## hexagonal-diamond Ge (P6₃/mmc, No. 194), -1.5% strain applied along the [112̄0] axis
Tersoff (force field) results
volume: 22.4 Å³ per atom
experimental value: unstrained Ge (Fd-3m): volume 22.64 Å³/atom (298 K, diffraction)

## ZrZn₄Sb₂As₂ (P4/mmm, No. 123), (001)-plane biaxial strain: -1.5%
DFT (PBEsol) results
volume: 21.4 Å³ per atom

## InGa2N3 (Cm), -1% biaxial strain in the (100) plane
GFN1-xTB (tight binding) results
volume: 14.0 Å³ per atom

## W₂SSeTe₂ (P3m1, No. 156), under 0.5 GPa pressure
r2SCAN+rVV10 results
volume: 22.0 Å³ per atom